DFT results

Hf2RhAu (space group P4/mmm) / r²SCAN+SOC / volume 18.2 Å³ per atom
Sc2N (space group P63mc), +1.2% biaxial strain in the (11-20) plane / HSE06 / volume 16.2 Å³ per atom
SeICl (space group P1) / HSE06+D3 / volume 39.3 Å³ per atom
Sn₂GeSi₅ (space group Pm, no. 6) / PBEsol / volume 23.7 Å³ per atom
AuAlS₂ (space group I4̄2d, no. 122) / PBEsol / volume 20.4 Å³ per atom
YHf₂Ir₂ (space group Fmmm, no. 69) / PBEsol / volume 21.2 Å³ per atom
YPtAuAg (space group F222, no. 22) / HSE06 / volume 18.7 Å³ per atom
Pb₃ZnS₃Te (space group R3m, no. 160) / HISS / volume 28.9 Å³ per atom
Cs₂SnCl₂I₂ (space group I4/mmm, no. 139), biaxial ε∥ = +0.8%, (100) plane / PBEsol / volume 41.7 Å³ per atom
HfTaNbC₂ (space group Imm2, no. 44), biaxial ε∥ = -1%, (001) plane / r2SCAN / volume 13.6 Å³ per atom
LaZnAl (space group Imma, no. 74) / LDA / volume 20.3 Å³ per atom
Al₄CS₄ (space group Cmc2₁, no. 36) / r²SCAN+rVV10 / volume 19.6 Å³ per atom
LiCaP (space group P6₃/mmc, no. 194) / MACE-MPA-0 (machine-learned potential) / volume 19.3 Å³ per atom
Zn₂PbO₄ (space group Fd3̄m, no. 227) / AM05 / volume 12.3 Å³ per atom
cubic mercury(II) fluoride / SevenNet-l3i5 (machine-learned potential) / volume 15.0 Å³ per atom [measured: volume 14.17 Å³/atom (diffraction)]
YSi₂ (yttrium disilicide) (space group P6/mmm, no. 191), -0.8% [0001] uniaxial strain / r2SCAN / volume 19.0 Å³ per atom [measured: unstrained YSi2 (P6/mmm): volume 17.71 Å³/atom (diffraction)]
Na₂BrI (space group R3̄m, no. 166) / PET-OMAD-S (machine-learned potential) / volume 29.5 Å³ per atom
La₂Cu₃Si (space group Pmm2, no. 25) / AM05 / volume 20.5 Å³ per atom
LiAgAlGaS4 (space group I-4) / PBEsol / volume 20.1 Å³ per atom
ScHfMo₄ (space group F4̄3m, no. 216) / PBEsol / volume 17.6 Å³ per atom
ScMnRhPt (space group F-43m) / HISS / volume 16.0 Å³ per atom
PdCu₄Sn (space group F4̄3m, no. 216) / PET-OMat-S (machine-learned potential) / volume 14.1 Å³ per atom
Nb2TiSnS8 (space group P-1) / vdW-DF / volume 23.2 Å³ per atom
CdAl₂GeN₄ (space group I4̄2m, no. 121) / r2SCAN / volume 11.7 Å³ per atom